Cu12La7O36Sr5 (C2), compare: mixture; RPBE against the same mixture; RPBE formation energy with respect to the mixture of competing phases 95 meV per atom
Al2O3: α-Al2O3 with 1 C, 1 Mg and 2 H added, and 2 Al removed, in charge state +2, structure 6a3a63; PBEsol; E − E_initial -7.52 eV
ZrIn3 (I4/mmm); DFT (r2SCAN); mass density 8.08 g cm⁻³; E_hull (compound itself excluded from the hull) -15 meV per atom; E_coh per atom 3.56 eV atom⁻¹; density of states at the Fermi level 0.32 per eV per atom
scandium oxide bromide (Pmmn), (0 0 1) surface plane; r²SCAN+rVV10; ionization potential (semilocal DFT) 7.59 eV; electron affinity (semilocal DFT) 3.78 eV
yttrium oxide iodide (P4/nmm); DD-r²SCANH with spin-orbit coupling; calculated energy gap 5.06 eV
BaGa2SiTe6 (I222), (1 1 0) surface plane; r²SCAN+rVV10; E_surf 0.23 J m-2
InLaNi4 (F-43m); DFT (r2SCAN); volume per atom 15.2 A^3/atom
RbPbBiF6 (Imm2); DFT (r2SCAN); magnetic moment 0.00 μB/atom
AsLaPd (P6_3/mmc); hybrid DFT (HSE06); calculated energy gap 0.00 eV
F6PbZn (R-3); DFT (r2SCAN); magnetic moment 0.00 μB/atom
BiCs2F5 (P-1); DFT (r2SCAN); mass density 5.41 g cm⁻³; E_hull (compound itself excluded from the hull) -3 meV per atom; E_coh per atom 3.82 eV atom⁻¹
Ni2IrPt2 (I4mm); DFT (r2SCAN); highest magnetic moment on any atom 0.97 μ_B; volume magnetization μ0M 0.00 T; absolute value of the spin polarization at EF 0.0 %; energy of the lowest non-ferromagnetic order relative to the ferromagnetic state -18 meV per magnetic atom
wittichenite BiCu3S3; hybrid DFT (HSE06); calculated minimum vertical gap between the valence and conduction bands 1.84 eV; vs experiment: BiCu3S3 (P212121): smallest direct gap 1.18 eV (film, 80 K, optical absorption onset)
Si: the Si(001) surface with 1 B, 1 Cl and 3 H added, and 1 Si removed, structure c5c66f; PBEsol; E − E_initial -3.10 eV
CuZn3Te4 (Pmn21), (100) surface; DFT (PBE); E_surf 0.25 J m-2
chromium(III) oxide chloride (Pmmn), compare: mixture; DFT (PBE); V_atom (PBE) 18.30 A^3/atom; formation energy (DFT-PBE) -1.600 eV atom⁻¹; highest PBE-calculated magnetic moment on any atom 2.42 μ_B; vs experiment: formation enthalpy -139 kcal/mol